Computed values

[HSE06] GeBi2Te4 (R3m, rhombohedral), two-dimensional structure, 1 monolayer (remark: doubtful): electron affinity (EA) = 4.24 eV
[vdW-DF-C09] CoNiSi2 (Pmn2_1, orthorhombic), (100)-oriented surface, 4.8 Å slab: calculated energy gap = 0.00 eV
[PBEsol] skippenite (Bi2Se2Te), two-dimensional structure, 2-layer slab: calculated energy gap = 0.69 eV; vs experiment: bulk Bi2Se2Te (alloy, R-3m): band gap = 0.25 eV (ARPES at 10-80 K)
[r2SCAN] Ti2CS (P63/mmc), (11-20) surface, 7.9 Å film: DOS within ~0.2 eV of EF = 0.465 states/eV per atom
[optB86b-vdW] Al2PAs (R3m, rhombohedral), neutral arsenic self-interstitial (As_i), 28-atom cell, μi = μi(pure element) (remark: doubtful: it includes the strain energy of another functional's geometry): formation enthalpy = 3.49 eV
[LDA] CoNiGeSi (Pmc2_1, orthorhombic), (010)-oriented surface, 11.6 Å slab: work function Φ = 4.62 eV
[PBE] C54 TiSi2 (Fddd), Sn substituting for Si, under -3% of biaxial strain in the (010) plane, 4.17% Sn: length of lattice vector a = 4.663 Å, lattice parameter b = 8.302 Å, cell length c = 8.397 Å, mean distance between the dopant and its 10 nearest neighbours = 2.716 Å, ΔV/V (per-atom volumes) = 0.990 %
[PBE] L12 VPt3, (111)-oriented surface, 11.3 Å slab: total magnetic moment per atom = 0.24 μB/atom
[PBEsol] Ge4Si3C (P3m1, trigonal), (11-20)-oriented surface, 5.6 Å slab: work function Φ = 4.70 eV
[PET-MAD-S 1.6+D3(BJ) (machine-learned potential)] Cs2Pb2BrCl5 (I4/mmm, tetragonal): VRH shear modulus G = 10.05 GPa, polycrystalline Young's modulus (Hill) = 26.52 GPa, highest Γ-point phonon frequency of the simulation cell = 270.6 cm⁻¹
[SevenNet-0 (machine-learned potential)] Ge3As4 (I-43d), Ce substituting for Ge, 1 in 12: substitution energy = -1.96 eV
[r2SCAN] Si2CGe (Pmc2_1, orthorhombic), neutral silicon vacancy (V_Si) (site 2 of 2), calculated in a cell of 32 atoms: DOS within ~0.4 eV of EF = 0.121 states/eV per atom
[PBE] NiAl5 (C2/m), (100) surface, 13.3 Å film: surface formation energy = 0.80 J/m^2
[rev-vdW-DF2] MnNiSe2 (R3m, rhombohedral), two-dimensional structure, 1 monolayer (remark: doubtful): work function Φ = 4.65 eV
[r2SCAN] Ti3CrN4 (C2/m, monoclinic), (010)-oriented surface, 5.9 Å slab (remark: doubtful): work function Φ = 3.56 eV
[MACE-MPA-0 (machine-learned potential)] Ta3Nb4VC6N2 (Cm, monoclinic): VRH shear modulus G = 84.03 GPa, polycrystalline Young's modulus (Hill) = 230.2 GPa, highest Γ-point phonon frequency of the simulation cell = 539.6 cm⁻¹, alloy formation enthalpy from the Cm parent compounds Ta3Nb4VN8 and Ta3Nb4VC8 = 29.64 meV/atom, isotropic Poisson ratio (VRH) = 0.370, longitudinal wave speed cL in a polycrystal = 6.451 km s⁻¹
[SevenNet-l3i5 (machine-learned potential)] InLiO (P4/mmm, tetragonal), neutral indium vacancy (V_In), 24-atom cell, μi = μi(pure element): formation enthalpy = 1.35 eV
[PBEsol] Ti4CN (Cmmm, orthorhombic), (100)-oriented surface, 10.6 Å slab: work function Φ = 3.11 eV
[PBE] Ag2CuSn (P2_1/m, monoclinic), (010)-oriented surface, 9.1 Å slab: DOS within ~0.2 eV of EF = 0.265 states/eV per atom
[PBEsol] Ti9Se2 (Pbam, orthorhombic), (010)-oriented surface, 23.0 Å slab: surface formation energy = 1.59 J/m^2
[PBEsol] SrMgHfTiO6 (Pmmm, orthorhombic): electron effective mass = 0.43 mₑ
[HSE06@PBE] wurtzite silicon carbide, (10-10)-oriented surface, 5.4 Å film with H-terminated surfaces: electron affinity (EA) = 1.20 eV
[r2SCAN] Al2TeSe, sheet (remark: doubtful): ionization energy = 5.59 eV
[PBEsol] WMoSe4 (Pmmn, orthorhombic), neutral tungsten-on-molybdenum antisite (W_Mo), 24-atom cell, μi = μi(pure element) (remark: doubtful: it includes the strain energy of another functional's geometry): formation enthalpy = 0.38 eV
[PET-MAD-S 1.6 (machine-learned potential)] Cu3VSe2S2 (Cmm2, orthorhombic): cell volume per atom = 20.8 Å^3/atom
[WC] germanium (Ge) (P-3m1, trigonal), neutral germanium self-interstitial (Ge_i), 36-atom cell, μi = μi(pure element) (remark: doubtful: it includes the strain energy of another functional's geometry): formation enthalpy = 2.70 eV
[rev-vdW-DF2] Sc2Hf2CuAg3 (I4mm, tetragonal): cell volume per atom = 19.1 Å^3/atom
[LDA] Sn2SSe (Amm2, orthorhombic), two-dimensional structure, 1 monolayer (remark: doubtful): calculated Eg (direct) = 1.075 eV
[HSE06] YScAl2N4 (P2/m), neutral Y vacancy, 32-atom cell (remark: doubtful: the moment doesn't fit the electron count, so bands are partly filled on this k-mesh): calculated largest spacing between adjacent energy levels near the Fermi level = 1.571 eV, calculated E_LUMO − E_HOMO = 0.000 eV, net magnetic moment of the simulation cell (spin only) = 2.498 μ_B, maximum site-projected spin moment = 0.283 μ_B
[PBEsol] dicalcium germanide (Ca2Ge) (Pnma, orthorhombic): cell volume per atom = 27.1 Å^3/atom; vs experiment: Ca2Ge (P63mc): volume = 31.39 Å³/atom (diffraction)
[HSE06+D3(BJ)] B4 magnesium oxide: calculated Eg (direct) = 5.095 eV; vs experiment: MgO (rock-salt, Fm-3m): band gap = 7.8 eV (approximate)
[HSE03] LiSrTiH6 (F-43m), V substituting for Ti, 1 in 4: calculated E_LUMO − E_HOMO = 1.076 eV, net magnetic moment of the simulation cell (spin only) = 5 μ_B, maximum site-projected spin moment = 1.870 μ_B